Ca$_5$Ga$_2$As$_6$ (calcium gallium arsenide) (space group Pbam, no. 55), under 0.5 GPa | r2SCAN | unit-cell parameter a 11.36 Å | lattice constant b 13.13 Å | cell length c 4.142 Å | mass density 4.244 g cm⁻³ | average nearest-neighbor distance ⟨d$_{NN}$⟩ 2.681 Å | distance from gallium to the closest atom in its first coordination shell 2.468 Å; vs expt.: Ca5Ga2As6 (Pbam): a = 11.357, b = 13.224, c = 4.138 Å (diffraction, on the paper's own axes); Ca5Ga2As6 (orthorhombic, Pbam) at ambient pressure: density 4.218 g/cm³ (X-ray density)
dyscrasite (Ag$_3$Sb) (space group Pmm2, no. 25) | PBEsol | DOS within ~0.2 eV of E$_F$ 0.275 states/eV per atom
V$_2$Si$_3$C$_5$ (space group P3m1, no. 156), using the W$_2$Si$_3$C$_5$ cell parameters | PBEsol | average nearest-neighbor distance ⟨d$_{NN}$⟩ 1.917 Å | average V-site bond length (4 nearest neighbors) 1.994 Å
SiGe (space group P1, no. 1), under 10 GPa | Tersoff (force field) (remark: doubtful: it relaxed to a cell whose proportions differ from the given one's by over 8%) | cell volume per atom 17.6 Å^3/atom
B2 AgZn | PBE | DOS within ~0.2 eV of E$_F$ 0.252 states/eV per atom | mean Fermi speed 14.05 10⁵ m/s | VRH shear modulus G 21.01 GPa | E$_{Hill}$ 58.43 GPa | elastic modulus C$_{11}$ 94.48 GPa | elastic modulus C$_{12}$ 86.63 GPa; vs expt.: C11 101.9 GPa (ultrasonic pulse-echo data of Matsuo 1980)
cubic RbPbI3 (space group Pm-3m) | revPBE | heat of formation -1.02 eV atom⁻¹
CoNiAl$_2$ intermetallic (space group Pm, no. 6) | PBEsol | distance from cobalt to the closest atom in its first coordination shell 2.354 Å | distance from Co to its farthest first-shell neighbor 3.034 Å
Co4GeSi3 (space group R3), at 12 GPa | HSEsol | theoretical energy gap 0.00 eV
ZnSiN$_2$ (space group P-6m2, no. 187) | PBE+D3(BJ) (remark: without LO-TO splitting) | maximum zone-center phonon frequency (no LO-TO splitting) 720 cm^-1
V$_2$RuFe intermetallic (space group P4/mmm, no. 123), +1.6% (100) biaxial strain | RPBE | DOS within ~0.2 eV of E$_F$ 1.159 states/eV per atom | spin polarisation near the Fermi level 23.44 % | largest local magnetic moment (spin contribution) 1.931 Bohr magnetons | strain energy per atom 6.844 meV per atom | average in-plane normal stress (+ tensile, − compressive) 5.274 GPa
Sc4InAl2GaN8 (space group P2/m), +2% uniaxial strain along [010] | HSE03 | theoretical minimum direct band gap 1.791 eV
Al$_5$NP$_4$ (space group Imm2, no. 44), uniaxial [010] strain of -0.8% | PBE | hole effective mass (harmonic mean over directions) 0.437 m_e | strain energy per atom 0.551 meV per atom | applied uniaxial stress (σ > 0 for tension) -1.183 GPa
GaAlN$_2$ (gallium aluminum nitride) (space group P3m1, no. 156), uniaxial [0001] strain of +1% | MS2 | m$_e$* 0.22 m_e
Al$_6$TeSe$_3$S$_2$, atomically thin sheet | BLYP+D3 (remark: doubtful) | E$_{vac}$ − E$_{VBM}$ 5.43 eV
IrNiGeSi (space group Pm, no. 6) | PBEsol | mass density 10.53 g cm⁻³ | average nearest-neighbor distance ⟨d$_{NN}$⟩ 2.372 Å | unit-cell parameter a 5.221 Å | lattice constant b 3.523 Å | cell length c 6.031 Å | conventional unit-cell parameter β 90.12 °
PbF$_4$ (lead fluoride) (space group I4/mmm, no. 139) | HSEsol | theoretical minimum direct band gap 3.999 eV